Calculated properties

GaAsO4 (I-4) was studied in HSE06, where its calculated band gap equals 5.66 eV. MgIn$_2$ZrN$_4$ (I-42m) was studied in HSE06, where its calculated band gap equals 2.43 eV. BaB$_2$HfO$_6$ (R-3c) was studied in r²SCAN, where its calculated band gap equals 5.40 eV. Hg$_2$SSe (P-4m2) (on the lattice of Cd2SSe) was studied in HSE12, where its calculated band gap equals 0.33 eV. Within r²SCAN, GaAl$_6$N$_3$As$_4$ (C2/m) is found to have a calculated band gap of 0.00 eV. Within HSE06, Ti$_2$Pt$_2$NiCuAl$_2$ (P-4m2) (-3% uniaxial strain along [001]) is found to have a calculated band gap of 0.00 eV. Within HSEsol, SnSi$_6$C (P-42m) (-1.2% biaxial strain in the (001) plane) (remark: doubtful: so small a gap may close between the k-points) is found to have a calculated band gap of 0.06 eV. Within HISS, Mg$_2$Y$_2$Cu$_2$As$_3$P (Cm) is found to have a calculated band gap of 1.06 eV. Within PBEsol, LaYPt2 (Amm2) (+1.6% biaxial strain in the (001) plane) is found to have a calculated band gap of 0.00 eV. perovskite KZnF$_3$ was studied in evGW0@PBEsol, where its calculated band gap equals 8.43 eV. Sn2Ge2SSe3 (Pm) was studied in MS1, where its calculated band gap equals 0.78 eV. Within vdW-DF3-opt1, Nb$_3$Rh (Fm-3m) is found to have a calculated band gap of 0.00 eV. As measured, Nb3Rh (Pm-3n) has a band gap of 0 eV (a metal, no gap). Within PBEsol+D3, monoclinic Ga$_2$O$_3$ is found to have a calculated band gap of 2.10 eV. When Ga2O3 (C2/m) is measured, the band gap is 4.85 eV (β). Within r²SCAN, CsNaSe (P-6m2) (on the lattice of CsNaS) is found to have a calculated band gap of 2.37 eV. Within rVV10, Lu$_2$BiSbO$_6$ (R3) is found to have a calculated band gap of 2.59 eV. Within HSE06, CsRbSn2O3 (R-3m) (-2.4% biaxial strain in the (10-10) plane) is found to have a calculated band gap of 1.71 eV.